DFT results

When NbWS2Te2 [Cm] is calculated with r²SCAN+D3(BJ), the length of lattice vector a is 12.99 Å, the cell length b is 3.437 Å, the c is 5.963 Å, the crystallographic density Dx is 7.524 g/cm^3, the mean nearest-neighbour distance is 2.525 Å and the conventional-cell β is 98.82 degrees.
When the indium aluminum gallium nitride In₃AlGa₂N₆ [No. 157] is calculated with r²SCANh, the calculated energy gap is 1.6 eV.
When the (110) surface of Zr2OsCu [P4/mmm] (9.2 Å film) is calculated with MACE-MPA-0 (machine-learned potential), the specific surface energy is 1.6 J/m².
When cubic BTO [No. 221] is calculated with MACE-MPA-0 (machine-learned potential), the cell volume per atom is 13 A^3/atom. Experiment gives it a volume of 13.61 Å³/atom (diffraction).
When the (11-20) surface of InGaSb2 [P3m1] (6.7 Å film) is calculated with GGA-PBEsol, the calculated smallest direct gap is 0.920 eV. Experiment gives bulk Ga0.5In0.5Sb (alloy, F-43m) a band gap of 0.34 eV.
When a neutral missing Te atom in lithium thallium telluride Li₃TlTe₃ [No. 221] (28-atom supercell, referenced to the pure elements) is calculated with r²SCAN, the defect formation enthalpy ΔHf is -0.4 eV.
We ran GGA-PBEsol on Cd₄SeTe₃ [No. 160] and found that its length of lattice vector a is 4.524 Å and its c is 44.25 Å.
When B substituting for N in HfNb3C2N2 [P-6m2] (1 in 8) is calculated with MACE-MPA-0 (machine-learned potential), the energy of substitution is 1.3 eV.
We ran r²SCAN+rVV10 on a neutral missing Ru atom in Ru-Ni-Al compound RuNiAl₂ [No. 225] (32-atom supercell) and found that its electronic DOS in a window of about ±0.4 eV centered on the Fermi energy is 0.291 states/eV per atom.
When the (0001) layered hexagonal aluminum nitride surface [No. 194] (18.8 Å thick film) is calculated with GGA-PBE, the specific surface energy is 0.8 J/m².
When the tin platinum selenide SnPt₂Se₆ [No. 164] is calculated with optB88-vdW, the electronic DOS in a window of about ±0.4 eV centered on the Fermi energy is 0.187 states/eV per atom.
We ran HSE06 on tin dioxide [No. 122] and found that its calculated widest band gap in the vicinity of the Fermi level is 4.016 eV and its calculated E_LUMO − E_HOMO is 4.016 eV. When SnO2 (P42/mnm) is measured, the band gap is 3.6 eV (bulk).
When a substitutional Al impurity at the Ti site in zirconium titanium telluride ZrTiTe₄ [No. 10] (1/4 substitution) is calculated with PBE+D3(BJ), the length of lattice vector a is 6.429 Å, the cell length b is 3.827 Å, the c is 6.643 Å, the doped-site bond distance d_avg, averaged over the 6 nearest neighbours is 2.798 Å and the ΔV_atom/V_atom is 1.726 %.
We ran GGA-PBE on a (001) slab of Co-Cu compound Co₂Cu [No. 10] (12.3 Å thick film) and found that its magnetization M is 1.1 Bohr magnetons per atom.
We ran GGA-PBE on the (10-10) surface of HfTa2C3 [P-3m1] (8.3 Å film) and found that its work function is 4.6 eV.
We ran MACE-MPA-0 (machine-learned potential) on BaAg2HfO4 [C2/m] and found that its min. optical phonon freq. at Γ (imag. as negative) is 53.17 cm-1.